{"formula": "trigonal Ga3 P2 Sb1", "sg": "P3m1", "xc": "LDA", "density [g/cc]": 4.892, "mean nearest-neighbour (NN) spacing [Å]": 2.376, "length of lattice vector a [Å]": 3.973, "length of lattice vector c [Å]": 9.758, "avg. NN distance at the Ga site (4 neighbors) [Å]": 2.439}
{"formula": "cubic CaZrO3", "sg": "Pm-3m", "xc": "PBEsol", "density [g/cc]": 4.325, "mean nearest-neighbour (NN) spacing [Å]": 2.219, "length of lattice vector a [Å]": 4.098, "avg. NN distance at the Ca site (12 neighbors) [Å]": 2.898, "observed": "a = 4.02 Å (diffraction); CaZrO3 (perovskite type, Pnma): density = 4.621 g/cm³ (X-ray cell volume)"}
{"formula": "InBN2", "sg": "Pmma", "xc": "rVV10", "density [g/cc]": 4.842, "mean nearest-neighbour (NN) spacing [Å]": 1.613, "length of lattice vector a [Å]": 6.568, "unit-cell edge length b [Å]": 2.864, "length of lattice vector c [Å]": 5.604, "avg. NN distance at the In site (3 neighbors) [Å]": 2.052}
{"formula": "cubic Si7 Sn1", "sg": "P4̄3m", "case": "uniaxial [110] strain of +1%", "xc": "r2SCAN", "density [g/cc]": 3.000, "mean nearest-neighbour (NN) spacing [Å]": 2.399, "smallest first-neighbour distance of silicon [Å]": 2.380, "maximum distance from Si to its first-shell neighbors [Å]": 2.536}